Calculated properties

| Formula | Space group | Case | measured | Method | Remark | Result |
|---|---|---|---|---|---|---|
| Pb₂CoTeO₆ | R-3 | +2.4% [0001] uniaxial strain | - | PBEsol | doubtful: the gap is so narrow that the bands may be crossed or inverted | calculated bandgap energy 0.12 eV |
| Zn₂InSb₂ | I4/mmm | (110) in-plane biaxial strain of -1.2% | - | HSE12s | - | DOS near EF (about ±0.2 eV) 0.305 states/eV per atom; strain-induced change in total energy 1.376 meV atom⁻¹; mean in-plane stress σ∥ (positive = tensile) -0.616 GPa |
| TaV₃Ir₂Co₄ | Cmmm | - | - | PBEsol | - | atomic volume 12.3 Å³ per atom |
| C4H10N4O2 | P21/c | - | volume = 8.16 Å³/atom (173 K, diffraction) | r2SCAN+D3(BJ) | - | atomic volume 7.8 Å³ per atom |
| PdMoO4 | P2/c | - | - | PET-OMat-S (machine-learned potential) | without LO-TO splitting | top zone-centre optical mode 690 cm⁻¹ |
| Mg₂Zn₃STe₄ | R3m | - | - | LDA | - | direction-averaged hole mass mh (harmonic mean) 0.271 m₀ |
| Y₂Cu₄As₅ | I4/mmm | +1.6% [110] uniaxial strain | - | HSE06 | - | calculated bandgap energy 0.00 eV |
| C₄H₁₆Cl₆N₂Pt | Immm | - | - | r2SCAN+rVV10 | - | atomic volume 13.2 Å³ per atom |
| W₃S₂Se₄ | P3m1 | +1.5% [11-20] uniaxial strain | - | LDA | - | direction-averaged hole mass mh (harmonic mean) 0.909 m₀ |
| Mn₂Fe₃Pt₅ | P4/mmm | - | - | AM05 | not the ground state; doubtful: it includes the strain energy of another functional's geometry | formation energy -0.20 eV atom⁻¹ |
| SrSbO3 | C2/m | - | - | rSCAN | - | conduction-band effective mass 0.34 m₀ |
| Co₂Cu₅Ni₅ | C2/m | - | - | SevenNet-0 (machine-learned potential) | - | G_Hill 53.25 GPa; VRH Young's modulus 145.5 GPa; polycrystalline Poisson's ratio ν (Hill average) 0.366; longitudinal acoustic velocity (polycrystalline average) 5.306 km/s; transverse acoustic velocity vT in polycrystalline form 2.439 km/s; θD^el 364.9 K |